[PET-OMAD-S (machine-learned potential)] PbFCl-type BaFCl, at p = 1.5 GPa: polycrystalline shear modulus in the Voigt-Reuss-Hill approximation = 20.39 GPa, Hill Young's modulus E_H = 54.19 GPa, C11 = 80.70 GPa, C12 = 34.28 GPa, C13 = 42.70 GPa, C33 = 73.02 GPa; vs experiment: BaFCl (P4/nmm) at ambient pressure: C11 = 71.9 GPa (sound velocities), C12 = 28.2 GPa (sound velocities), C13 = 31.9 GPa (sound velocities), C33 = 65.6 GPa (sound velocities)